Fe3Mn3HfGe6 (P2, monoclinic) (+1% uniaxial strain along [100]) was studied in DFT-PBEsol, where its average DOS within approximately ±0.4 eV of the Fermi level equals 0.699 states/eV per atom, its spin polarization P close to the Fermi level equals -26.16 %, its largest atomic spin magnetic moment equals 1.872 Bohr magnetons, its strain energy equals 1.115 meV per atom and its longitudinal stress in uniaxial tension (+) or compression (−) equals 2.672 GPa.

LiAg3Cl4 (P-43m) was studied in DFT-PBE, where its computed bandgap energy equals 2.0 eV.

YSi2 (P6/mmm) was studied in DFT-r2SCAN, where its average DOS within approximately ±0.2 eV of the Fermi level equals 0.551 states/eV per atom.

PbSn2Si5 (Pm, monoclinic) (+1.2% biaxial strain in the (001) plane) was studied in SevenNet-0 (machine-learned potential), where its strain energy equals 1.522 meV per atom and its average of the two in-plane principal stresses (tension taken as positive) equals 0.763 GPa.

Within DFT (LDA), ReSnS2Se2 (P3m1, trigonal) (-3% biaxial strain in the (0001) plane) is found to have an average DOS within approximately ±0.4 eV of the Fermi level of 0.547 states/eV per atom.

Hg2SSe (Pmc21, orthorhombic) was studied in DFT-PBEsol, where its total-energy difference E − E(ordered Cm) equals -2.369 meV per atom.

Within DFT-r2SCAN, Mo2P3F3 (Cmmm) is found to have an average DOS within approximately ±0.2 eV of the Fermi level of 0.391 states/eV per atom.

Within SevenNet-0 (machine-learned potential), D022 niobium trialuminide (+1.2% uniaxial strain along [001]) is found to have a volume per atom of 16 Å³ per atom.

Zr3Hf2O10 (I4/mmm, tetragonal) (-1.5% biaxial strain in the (001) plane, other dimensions held) was studied in DFT-PBE, where its electron effective mass equals 0.81 mₑ.

Within DFT-PBE, Mo3Ti3Si5 (Cm, monoclinic) is found to have a computed bandgap energy of 0.0 eV.

ZnMnTe2 (R3m, rhombohedral) was studied in DFT (LDA) (remark: not the ground state), where its formation energy per atom equals 0.0 eV atom⁻¹.

Within PBE+U, FeLi2OF3 (P41, tetragonal) is found to have a largest atomic spin magnetic moment of 4.280 Bohr magnetons.

Within DFT-r2SCAN, TiSi2C2Sn (Imm2, orthorhombic) (remark: doubtful: it includes the strain energy of another functional's geometry) is found to have a formation energy per atom of 0.2 eV atom⁻¹.

BiSbS3 (C2, monoclinic) (+3.6% biaxial strain in the (100) plane) was studied in DFT-r2SCAN, where its m_h* (harmonic average over directions) equals 1.143 mₑ.

MoP (P-6m2) was studied in DFT-PBEsol, where its average DOS within approximately ±0.2 eV of the Fermi level equals 0.384 states/eV per atom and its mean carrier speed at the Fermi energy equals 6.309 10⁵ m/s.

InScN2 (R-3m, rhombohedral) (-0.75% uniaxial strain along [0001]) was studied in DFT-PBE, where its strain energy equals 0.679 meV per atom and its longitudinal stress in uniaxial tension (+) or compression (−) equals -2.284 GPa.

Within B3PW91, WMoSe4 (P-6m2) is found to have a computed minimum direct band gap of 2.314 eV. In experiments on WMoSe4 (alloy, P63/mmc), the smallest direct gap is 1.56 eV (optical absorption at room temperature).

Within DFT-PBE, Mo5W3N8 (P3m1, trigonal) (+2% biaxial strain in the (0001) plane) is found to have an out-of-plane strain normal to (0001) of -1.225 %.

Sn7Ge3Pb2 (P3m1, trigonal) was studied in MACE-MPA-0 (machine-learned potential), where its formation energy per atom equals 0.1 eV atom⁻¹.

Within EAM (force field), PdNi (P-6m2, hexagonal) (remark: without LO-TO splitting) is found to have a highest Γ-point phonon frequency of 248 cm^-1.

Within DFT-HSE06, CuBiPCl (Pmn21) is found to have a computed bandgap energy of 0.9 eV.

CuAuZn (Imma, orthorhombic) was studied in PET-MAD-S 1.6 (machine-learned potential) (remark: without LO-TO splitting), where its highest Γ-point phonon frequency equals 329 cm^-1.

AlGa4InN6 (P3m1, trigonal) was studied in DFT-PBEsol, where its volume per atom equals 12 Å³ per atom.

ilmenite magnesium titanium trioxide was studied in DFT-r2SCAN, where its volumetric mass density equals 3.903 g/cm^3, its average nearest-neighbor distance ⟨d_NN⟩ equals 1.906 Å, its a-axis length equals 5.055 Å, its c-axis lattice parameter equals 13.86 Å and its average distance from the Mg site to its 6 nearest neighbors equals 2.096 Å. Measurements on MgTiO3 (R-3) find a density of 3.91 g/cm³ (298 K) and a = 5.086 Å (geikielite).

Within PET-OMAD-S (machine-learned potential), AlSc4N5 (R-3m, rhombohedral) is found to have a lowest zone-center optical phonon frequency (negative if imaginary) of 126.3 cm^-1.

Hg3CdS2Se2 (P3m1, trigonal) was studied in Stillinger-Weber (force field), where its C44 equals 21.75 GPa.

Within vdW-DF, Al12Mo2NbTa (Pmmm, orthorhombic) (remark: doubtful: it includes the strain energy of another functional's geometry) is found to have a formation energy per atom of -0.3 eV atom⁻¹.

CdCl2 (R-3m) (+1.5% biaxial strain in the (0001) plane) was studied in r2SCAN+D3(BJ), where its lowest zone-center optical phonon frequency (negative if imaginary) equals 137.2 cm^-1.

Ga2AlPAs2 (I-4m2) (+1% biaxial strain in the (001) plane) was studied in optB88-vdW, where its strain energy equals 1.575 meV per atom and its average of the two in-plane principal stresses (tension taken as positive) equals 1.090 GPa.

Sn2S3Se (P3m1, trigonal) was studied in PBE0@PBE, where its computed minimum direct band gap equals 2.476 eV.

Within DFT-r2SCAN, Zr3Nb2O10 (C2/m) (remark: doubtful: the average over energy may be far from the value at the Fermi level itself, and can even change the other way) is found to have an average DOS within approximately ±0.4 eV of the Fermi level of 0.485 states/eV per atom.

GeGa2Te4 (I-4m2, tetragonal) was studied in DFT-PBE, where its volumetric mass density equals 6.128 g/cm^3, its average nearest-neighbor distance ⟨d_NN⟩ equals 2.814 Å, its a-axis length equals 5.856 Å, its c-axis lattice parameter equals 11.42 Å and its average distance from the Ga site to its 6 nearest neighbors equals 2.886 Å.